| Compound | Symmetry | Case | experiment | Method | Remark | Result |
|---|---|---|---|---|---|---|
| MgAlCH | P4/mmm | +1.5% uniaxial strain along [110] | - | GGA-PBEsol | - | mean transverse strain -0.447 % |
| GeH4 | Cmcm | - | - | LDA | - | density of states within about 0.2 eV of the Fermi level 0.134 states/eV per atom |
| indium gallium aluminum phosphide (InGaAlP3) | Cm | -4.5% [010] uniaxial strain, lateral dimensions fixed | - | r²SCAN | - | hole mass (harmonic mean over directions) 0.296 m_e; energy relative to the unstrained cell 22.94 meV/atom; uniaxial stress, positive in tension -7.580 GPa |
| Sc4AlN5 | C2/m | - | - | HSE | - | computed smallest direct gap 2.441 eV |
| intermetallic Pt2CoNi | I-4m2 | constrained to the Fe2CoNi lattice | - | GGA-PBEsol | doubtful | density of states within about 0.2 eV of the Fermi level 1.404 states/eV per atom; largest spin moment on one atom 1.193 μB |
| WTaS3Se | P3m1 | constrained to the WReS3Se lattice | - | LDA | - | density of states within about 0.2 eV of the Fermi level 0.545 states/eV per atom |
| intermetallic AgAl5 | C2/m | - | - | GGA-PBE | - | density 4.015 g/cm³; mean distance to the nearest neighbour 2.823 Å; lattice constant a 14.95 Å; lattice constant b 2.922 Å; lattice constant c 4.861 Å; β of the conventional cell 109.0 ° |
| Ca2AsCl | P3m1 | - | - | GLLB-SC | - | mean electron mass 0.73 electron masses |
| 4H-carborundum | - | -1.6% uniaxial deformation along [0001] | unstrained SiC (4H, P63mc): band gap 3.26 eV (300 K) | GW (G₀W₀@PBEsol) | - | computed band gap 3.04 eV |
| L10 titanium monoaluminide | - | (100) in-plane biaxial strain of +2.4% | TiAl (tetragonal P4/mmm): a = 2.831, c = 4.067 Å (phase in multiphase Ta-doped Ti-Al alloy, XRD Rietveld refinement); unstrained TiAl (γ, P4/mmm): density 3.7 g/cm³ | GGA-PBEsol | - | lattice constant c 4.138 Å; density 3.820 g/cm³; mean distance to the nearest neighbour 2.749 Å; shortest distance from Ti to its first shell of neighbours 2.749 Å; longest distance from Ti to its first shell of neighbours 2.866 Å; strain normal to the (100) plane -1.583 % |
| lead zirconate titanate 50/50 | Amm2 | (001) in-plane biaxial strain of +2.25% | - | GGA-PBE | - | hole mass (harmonic mean over directions) 0.611 m_e |
| AlBNAs | P-6m2 | at 0.5 GPa | - | r2SCAN+D3(BJ) | doubtful: the gap is so narrow that the bands may be crossed or inverted | computed smallest direct gap 0.137 eV |
| zirconium molybdenum nitride (ZrMoN2) | R-3m | - | - | PET-OMat-S (machine-learned potential) | - | lowest optical phonon at the zone centre (negative if imaginary) 95.97 cm⁻¹ |
| D022 tantalum trialuminide | - | - | density 7.02 g/cm³ (298 K), a = 3.84, c = 8.56 Å (DO22) | GGA-PBE | - | density 6.803 g/cm³; mean distance to the nearest neighbour 2.731 Å; lattice constant a 3.862 Å; lattice constant c 8.573 Å; mean distance from the Ta site to its 12 nearest neighbours 2.833 Å |
| BaTi2Sb2S | P4/mmm | - | - | PET-OMat-S (machine-learned potential) | - | energy of formation -0.93 eV per atom |
| cubic perovskite rubidium trifluorozincate | - | (110) in-plane biaxial strain of +1% | - | GW (G₀W₀@LDA) | - | computed band gap 7.51 eV |
| barium aluminum titanium oxide (Ba3Al2TiO8) | Cm | (001) in-plane biaxial strain of +1% | - | GGA-PBEsol | - | lattice constant a 14.42 Å; lattice constant b 3.863 Å; lattice constant c 7.794 Å; density 5.154 g/cm³; mean distance to the nearest neighbour 1.982 Å; shortest distance from O to its first shell of neighbours 1.766 Å |
| CuPt-ordered AlGaAs2 | - | - | - | GGA-PBEsol | - | volume 23.0 Å³ per atom |
| Ru5PdGe2Si | Amm2 | - | - | GGA-PBE | - | density of states within about 0.2 eV of the Fermi level 0.836 states/eV per atom |
| intermetallic HfZrW2Mo2 | Imm2 | at 9 GPa | - | TPSS | - | density of states within about 0.2 eV of the Fermi level 0.470 states/eV per atom |
| vanadium tantalum silicide (VTaSi2) | Pmmm | - | - | GGA-PBE | - | density of states within about 0.2 eV of the Fermi level 0.598 states/eV per atom; mean Fermi velocity 5.354 10⁵ m/s; shear modulus (Hill average) 83.29 GPa; Young's modulus (Hill average) 215.8 GPa; Poisson's ratio (Hill average) 0.296; longitudinal speed of sound in a polycrystal 5.885 km/s |
| diiron trioxide | R-3c | (0001) in-plane biaxial strain of -1% | unstrained Fe2O3 (R-3c): volume 10.06 Å³/atom (diffraction) | PET-OMat-S (machine-learned potential) | - | volume 10.5 Å³ per atom |
| zirconium chloride | P2/c | [010]–[001] shear strain: +0.75% | - | LDA | - | energy relative to the unstrained cell 0.054 meV/atom; shear stress 0.087 GPa |
| InAlPSb | R3m | - | - | GGA-PBE | doubtful: it includes the strain energy of another functional's geometry | energy of formation -0.24 eV per atom |